Calculated properties

PET-OMat-S (machine-learned potential) run on Ni2InSb in Pmn21 finished: volume = 17.0 Å³/atom
DFT-LDA run on Nb₄AsP₃ in Cc, Cc ordering, 38% unlike pairs finished: volume = 15.8 Å³/atom
DFT (PBEsol) run on magnesium germanium nitride (MgGeN₂) in P3m1 finished: lattice constant a = 3.213 Å, lattice constant c = 5.383 Å, density = 4.311 g/cm³, mean distance to the nearest neighbour = 1.884 Å, longest distance from N to its first shell of neighbours = 2.151 Å [lab value: MgGeN2 (Pna21): density = 4.41 g/cm³ (X-ray density, X-ray powder diffraction)]
DFT-LDA run on cubic barium tin oxide in Pm3̄m finished: density = 7.327 g/cm³, mean distance to the nearest neighbour = 2.220 Å, lattice constant a = 4.100 Å, mean distance from the Sn site to its 6 nearest neighbours = 2.050 Å [lab value: density = 7.24 g/cm³, a = 4.108 Å (cubic perovskite)]
DFT (PBEsol) run on YScGaN₃ in P3m1 finished: hole mass (harmonic mean over directions) = 0.610 m_e
DFT-LDA run on hexagonal iron monotelluride in P6₃/mmc finished: volume = 17.0 Å³/atom [lab value: volume = 17.67 Å³/atom (diffraction)]
optB88-vdW run on titanium (Ti) in Fm3̄m, (110) biaxial strain, ε = +1.5% finished: density of states within about 0.2 eV of the Fermi level = 1.739 states/eV per atom, mean Fermi velocity = 3.415 10⁵ m/s, mean in-plane stress, positive in tension = 2.527 GPa
PW91 run on beta′-AgZn in Pm-3m, +2.25% shear strain between [001] and [110] finished: density of states within about 0.2 eV of the Fermi level = 0.243 states/eV per atom, mean Fermi velocity = 14.20 10⁵ m/s